First-principles data

At the r²SCAN level, α-GaO(OH) (No. 62) shows a calculated least direct gap of 4.38 eV. As measured, GaO(OH) (α, orthorhombic, Pnma) has an optical gap of 5.27 eV (direct allowed, sol-gel film on quartz annealed at 300 C, UV-VIS absorption). According to r2SCAN+U+rVV10, the rubidium titanium bromide Rb3Ti2Br9 (No. 36) has a calculated least direct gap of 1.47 eV. According to r²SCAN, Br1 Li10 N3 (No. 187) has a calculated least direct gap of 2.23 eV. According to r²SCAN, the cesium neodymium tantalum oxide CsNdTa2O7 (No. 123) (remark: 4f levels left out) has a calculated least direct gap of 2.89 eV, a calculated band gap with spin-orbit coupling of 2.59 eV and a calculated least direct gap with spin-orbit coupling of 2.80 eV. Experiment gives CsNdTa2O7 (phase not stated) a band gap of 4.4 eV (powder). According to r2SCAN+rVV10, K1 S2 Sb1 (No. 15) has a calculated least direct gap of 1.78 eV and a calculated band gap with spin-orbit coupling of 1.66 eV. As measured, K1 S2 Sb1 (C2/c) has a band gap of 1.67 eV (polycrystal, 300 K, database entry flagged as not calculated). At the r2SCAN+U level, As6 Fe7 O24 (No. 2) shows a calculated least direct gap of 1.06 eV. According to r²SCAN, Ge1 O3 Sr1 (No. 15) has a calculated least direct gap of 3.84 eV. As measured, Ge1 O3 Sr1 (cubic perovskite, Pm-3m) has a smallest direct gap of 3.5 eV. According to r²SCAN, the magnesium hafnium oxide Mg2HfO4 (No. 227) has a calculated least direct gap of 5.40 eV and a calculated band gap with spin-orbit coupling of 5.22 eV. At the r2SCAN+U level, the calcium zinc nickel fluoride CaZnNiF6 (No. 102) shows a calculated least direct gap of 5.39 eV. According to r2SCAN+U+rVV10, the iron hafnium chloride FeHfCl6 (No. 15) has a calculated least direct gap of 3.05 eV and a calculated band gap with spin-orbit coupling of 3.02 eV. According to r2SCAN+U, K2Co(H2P2O7)2·2H2O (No. 2) has a calculated least direct gap of 4.02 eV. According to r²SCAN, the calcium molybdenum oxide CaMo2O7 (No. 4) has a calculated least direct gap of 4.02 eV. According to r²SCAN, CaIrO3-type MgSiO3 has a calculated least direct gap of 6.02 eV. Experiment gives MgSiO3 (enstatite, Pbca) a band gap of 8.8 eV (300 K, normal-incidence specular reflectance). At the r2SCAN+rVV10 level, Ag2 Ga2 Se3 Te1 (No. 5) shows a calculated least direct gap of 0.82 eV and a calculated band gap with spin-orbit coupling of 0.75 eV. According to r²SCAN, the lithium titanium fluoride Li2TiF6 (No. 136) has a calculated least direct gap of 5.11 eV. At the r²SCAN level, YF3 (Pm-3m) shows a calculated least direct gap of 8.42 eV.